{"formula": "bare cubic TaN(100), distorted", "case": "reaction Hf(MeCp)2Me(OMe) → Hf(MeCp)2(OMe)* + Me* (Hf(MeCp)2Me(OMe) = methoxo(methyl)bis(methylcyclopentadienyl)hafnium), 1.54 nm² cell, gas at 10 Pa", "xc": "transition-state theory on optB88-vdW//r2SCAN+rVV10", "remark": "r2SCAN+rVV10 missed its lab check on sticking probabilities; a structure isn't fully relaxed; its electronic state is in doubt; no saddle was found; the ideal slab's distortion is peculiar to this cell", "log10 of the forward turnover frequency in s⁻¹ at 250 °C, neglecting the reverse reaction": 4.1}
{"formula": "an isolated pair of neutral Zn and Sb atoms", "case": "lowest electronic state found, positive if the Sb end is positive", "xc": "scalar-relativistic r2SCAN", "μ(R = 1.3 Å) [D]": -0.39, "μ(R = 1.4 Å) [D]": -0.76, "μ(R = 1.5 Å) [D]": -1.09, "μ(R = 1.6 Å) [D]": -1.38, "μ(R = 1.8 Å) [D]": -1.88, "μ(R = 2 Å) [D]": -2.26}
{"formula": "Nb2F5", "sg": "Im-3m", "xc": "rev-vdW-DF2", "remark": "has imaginary modes; open d shells are described poorly without a U", "average volume per atom [Å³ per atom]": 13, "observed": "volume 13.08 Å³/atom (diffraction)"}
{"formula": "amorphous Si3N4 surface with 4.3 NH2 nm⁻² and 4.3 NH nm⁻²", "case": "bis(ethylbenzene)molybdenum adsorbed on a full inhibitor layer of butanal (bound by butanal → C4H8O*; 0.9 per nm²), 1.16 nm² periodic slab model", "xc": "transition-state theory on rev-vdW-DF2//r2SCAN+rVV10", "remark": "not checked against measurements; crowded by its periodic images; one patch of a glass that a learned potential made; the slab has a lower form; with estimated vibrations", "activation energy of non-dissociative desorption at 250 °C (Arrhenius) [eV]": 0.83, "log10 of the molecular desorption rate constant in s⁻¹ at 150 °C": 8.6, "log10 of the molecular desorption rate constant in s⁻¹ at 250 °C": 10.5, "log10 of the molecular desorption rate constant in s⁻¹ at 350 °C": 11.7}